First-principles data

Cl<sub>6</sub>KLiPd (No. 149)
functional: HSE06 hybrid DFT
volume: 27 Å³ per atom

SrCu (R-3m)
functional: PET-MAD-S 1.6 (machine-learned potential)
volume: 31 Å³ per atom

teepleite (BClH<sub>4</sub>Na<sub>2</sub>O<sub>4</sub>)
functional: HSE06 hybrid DFT
volume: 11 Å³ per atom
measured: volume 10.64 Å³/atom (diffraction)

Br<sub>3</sub>Cl<sub>2</sub>Cs<sub>2</sub>In (No. 8)
functional: PBE0
volume: 42 Å³ per atom

AgHg2GaS2Se2 (Cm)
functional: DFT (PBEsol)
volume: 25 Å³ per atom

As<sub>2</sub>BaCuLi (No. 129)
functional: r2SCAN meta-GGA
volume: 21 Å³ per atom

Zn2SnO4 (Cmmm)
functional: r2SCAN meta-GGA
volume: 12 Å³ per atom

ordered Ba<sub>0.25</sub>Sr<sub>0.75</sub>Ir (No. 6)
functional: DFT (PBEsol)
volume: 28 Å³ per atom

Ir<sub>5</sub>Mo (No. 12)
functional: DFT (PBEsol)
volume: 14 Å³ per atom

Ni<sub>9</sub>Ti<sub>2</sub>Zr<sub>4</sub> (No. 8)
functional: MACE-MPA-0 (machine-learned potential)
volume: 14 Å³ per atom

Co<sub>2</sub>SiZn (No. 65)
functional: HSE06 hybrid DFT
volume: 11 Å³ per atom

Ti10Sn7 (P-31m)
functional: PET-OMAD-S (machine-learned potential)
volume: 19 Å³ per atom

Mg<sub>2</sub>Pd<sub>3</sub>Pt (No. 65)
functional: DFT (PBEsol)
volume: 15 Å³ per atom

HfS<sub>3</sub>Se<sub>3</sub>TiZr (No. 146)
functional: r2SCAN+D3(BJ)
volume: 23 Å³ per atom

Ag<sub>2</sub>AsBaBi (No. 129)
functional: MACE-MPA-0 (machine-learned potential)
volume: 27 Å³ per atom

Mg<sub>2</sub>O<sub>6</sub>TiZr (No. 146)
functional: SevenNet-0+D3(BJ) (machine-learned potential)
volume: 11 Å³ per atom

ordered Ga<sub>0.5</sub>Al<sub>0.5</sub>P (No. 10)
functional: HSE06 hybrid DFT
volume: 21 Å³ per atom

Al<sub>2</sub>OSe<sub>2</sub> (No. 44)
functional: r2SCAN meta-GGA
volume: 23 Å³ per atom

I<sub>6</sub>Rb<sub>2</sub>Sn (No. 14)
functional: MACE-MPA-0 (machine-learned potential)
volume: 46 Å³ per atom
measured: I6Rb2Sn (Fm-3m): volume 43.36 Å³/atom (diffraction)

Mn5FeNi4 (P4/m)
functional: MEAM (force field)
remark: doubtful: it relaxed to a cell whose proportions differ from the given one's by over 8%
volume: 12 Å³ per atom

F<sub>6</sub>FrNb (No. 148)
functional: PET-MAD-S 1.6 (machine-learned potential)
volume: 19 Å³ per atom

MoNi<sub>5</sub> (No. 189)
functional: r2SCAN meta-GGA
volume: 11 Å³ per atom

MoWPt4 (C2/m)
functional: EAM (force field)
volume: 16 Å³ per atom

Cu₂HgSnTe₄ (copper mercury tin telluride) (Fmm2, No. 42)
functional: DFT (PBEsol)
volume: 29 Å³ per atom

Pb<sub>2</sub>Sn<sub>2</sub>Te<sub>5</sub>Zn (No. 8)
functional: DFT (PBEsol)
volume: 32 Å³ per atom

As<sub>4</sub>Cu<sub>4</sub>GeSi<sub>3</sub>Zr<sub>4</sub> (No. 121)
functional: SOGGA
volume: 16 Å³ per atom

CuF<sub>6</sub>LiNa (No. 149)
functional: SevenNet-0 (machine-learned potential)
volume: 12 Å³ per atom

Ti4Ga5Sn (P4/m)
functional: r2SCAN meta-GGA
volume: 16 Å³ per atom

Ga2Al3Sb5 (Cm)
functional: MACE-MPA-0 (machine-learned potential)
volume: 30 Å³ per atom

Au<sub>2</sub>BiNaRb<sub>3</sub>Sb (No. 6)
functional: DFT (PBEsol)
volume: 34 Å³ per atom

rock-salt InAs (Fm-3m)
functional: r2SCAN meta-GGA
volume: 23 Å³ per atom
measured: InAs (F-43m): volume 27.79 Å³/atom (diffraction)

IrO<sub>8</sub>RhSr<sub>2</sub> (No. 5)
functional: r2SCAN meta-GGA
volume: 15 Å³ per atom